First-principles data

* tetragonal Hf₂ZrN₄ [I4̄2d]: hybrid DFT (HSE06) calculated band gap 1.8 eV
* triclinic LiC₅H₃O₄N₂·H₂O [P1]: hybrid DFT (HSE06) calculated least direct gap 4.22 eV
* tetragonal Mn₃FeAl₄ [P4/mmm]: DFT (r2SCAN) net moment 0.1 μB/atom
* Fe3NiN [Pm-3m]: DFT (r2SCAN) largest atomic moment 2.57 μB, magnetisation 1.94 T, size of the spin polarisation at Fermi level 72 %, lead of parallel spins over the best other order 102 meV per magnetic atom; vs measured: saturation moment per atom = 1.43 μB (powder)
* cubic Lu₃Os₃Ga₈Sb [Pm3̄m]: r²SCAN0 energy of formation -0.6 eV/atom
* tetragonal Mn₂CoB₂ [P4/mbm], double counting: fixed, bands: r2scan, kelvin: 600: r²SCAN+DMFT at 600 K with a fixed double counting magnetic ions' share of the states at the poorer edge of the gap by DMFT, taken as 0 if there is no gap or a wide band sets it 0.00 %
* V3C2 [Immm]: DFT (r2SCAN) net moment 0.0 μB/atom
* orthorhombic ScPdGa [Pnma]: DFT (r2SCAN) net moment 0.0 μB/atom
* tetragonal Ta₂Ga [I4/mcm]: DFT (r2SCAN) density 14.28 g/cm³, energy above competing phases -3 meV/atom, cohesive energy 6.51 eV/atom, states at Fermi level 0.46 per eV per atom
* half-Heusler ScNiBi [F-43m], (110) surface, no spin: DFT (r2SCAN) surface energy 1.3 J/m2
* orthorhombic Ba₂SnSe₃F₂ [Pnma]: r²SCAN+rVV10 bulk modulus 43 GPa
* Ti2S3 [C2/m], no spin: DFT (r2SCAN) energy of formation -1.6 eV/atom
* hexagonal Ba₃(BO₃)P [P6₃/mmc]: r²SCAN+rVV10 volume 22 Å³/atom; vs measured: volume = 22.13 Å³/atom (diffraction)
* LiCaGe2 [Pnma]: DFT (r2SCAN) density 3.81 g/cm³, energy above competing phases -13 meV/atom, cohesive energy 3.44 eV/atom, states at Fermi level 0.33 per eV per atom
* tetragonal SrCaO₂ [P4/mmm]: AFQMC on cohesion (with the RPA's size correction) cohesive energy by AFQMC 5.307 eV per atom, share of the cohesive energy that comes from correlation 35 %
* tetragonal Ga₄SnSb₂Se [I4̄2m]: r²SCAN+rVV10 energy of formation -0.2 eV/atom